Al$_{3}$CoCu (P3m1) was studied in PET-OMat-S (machine-learned potential), where its lowest optical phonon at the zone centre (negative if imaginary) equals 168.1 cm⁻¹.

Within PET-OMAD-S (machine-learned potential), B2 AuMg (Pm-3m) (remark: without LO-TO splitting) is found to have a top optical phonon of 205 cm-1.

Within GGA-PBEsol, PTi (P6$_{3}$/mmc) is found to have a density of states within about 0.2 eV of the Fermi level of 0.352 states/eV per atom.

Within GFN1-xTB (tight binding), bcc Nb is found to have a volume of 19.1 Å³/atom. Experiment gives it a volume of 18.07 Å³/atom (diffraction).